orthorhombic Zn₂SnGeN₄ in Pmn2₁ was studied in r2SCAN, where its atomic volume equals 12.3 Å³/atom.

Within r2SCAN, cubic TaW in Fd3̄m is found to have an atomic volume of 16.7 Å³/atom.

Within r2SCAN+rVV10, orthorhombic LaCrSe₃ in Pnma is found to have an atomic volume of 22.4 Å³/atom.

orthorhombic CdZn₂Te₃ in Imm2 was studied in r2SCAN, where its atomic volume equals 30.6 Å³/atom.

Within r2SCAN, tetragonal TlLa₄Se₃ in I4/mmm is found to have an atomic volume of 30.4 Å³/atom.

Within r2SCAN, tetragonal Ru₃AlSi₂ in P4/mmm is found to have an atomic volume of 12.6 Å³/atom.

monoclinic Th₂Mo₂C₃ in C2/m was studied in r2SCAN, where its atomic volume equals 16.0 Å³/atom.

Within r2SCAN, trigonal RbK₂TbV₂O₈ in P3̄m1 is found to have an atomic volume of 16.7 Å³/atom. Measurements on it find a volume of 17.04 Å³/atom (diffraction).